Formula; Space group; Case; Theory; Remark; Result; expt.
Sn₂Pb₃Se₂Te₃; R3m, no. 160; -; WC; -; theoretical bandgap 0.2 eV; -
In5P2Sb3; I-4m2; -; LDA; doubtful: it includes the strain energy of another functional's geometry; heat of formation -0.1 eV atom⁻¹; -
CaTiO3; R-3; -; PBEsol; -; theoretical bandgap 3.7 eV; CaTiO3 (perovskite, Pnma): band gap = 3.56 eV
Zn₂BeSeS₂; P3m1, no. 156; -; r²SCAN; -; V/N 19 A^3/atom; -
GaHg₂CuSe₃S; P1, no. 1; -; HSE06; doubtful: it includes the strain energy of another functional's geometry; heat of formation -0.5 eV atom⁻¹; -
IrScLiSb; F4̄3m, no. 216; -; r²SCAN; -; V/N 17 A^3/atom; -
Zn₄Hg₂S₃Se₃; P3m1, no. 156; -; PBEsol; -; frequency of the lowest Γ-point optical mode (negative values denote imaginary frequencies) 21.62 1/cm; -
ZnYMgGe₂; P3m1, no. 156; -; r²SCAN; -; V/N 21 A^3/atom; -
CdLiCsTeSe; C222₁, no. 20; -; AM05; -; V/N 31 A^3/atom; -
1T-tantalum ditelluride; P3̄m1, no. 164; -; r²SCAN+D3(BJ); -; frequency of the lowest Γ-point optical mode (negative values denote imaginary frequencies) 115.8 1/cm; -
CdO (cadmium oxide); Pnma, no. 62; on the lattice of HgO; r²SCAN+D3(BJ); -; highest Gamma-point phonon wavenumber of the calculated cell 565.8 1/cm; -
NbS (niobium monosulfide); P6̄m2, no. 187; -1% biaxial strain in the (10-10) plane; HSE06; -; V/N 15 A^3/atom; unstrained NbS (P-6m2): volume = 15.55 Å³/atom (diffraction)
Cs₂Pt (cesium platinide); Fm3̄m, no. 225; -; LDA; -; V/N 39 A^3/atom; -
AlN (aluminum nitride); F4̄3m, no. 216; -1% uniaxial strain along [110]; GW (G0W0 from HSE06); -; theoretical bandgap 5.3 eV; unstrained AlN (zincblende, F-43m): band gap = 5.4 eV (indirect)
CuNbF6; Fm-3m; -; r²SCAN; doubtful; directional harmonic mean hole mass ⟨1/mh*⟩⁻¹ 2.669 m_e; -
Pd₂YAg; P4/mmm, no. 123; -; PBEsol; -; incompressibility 121 GPa; -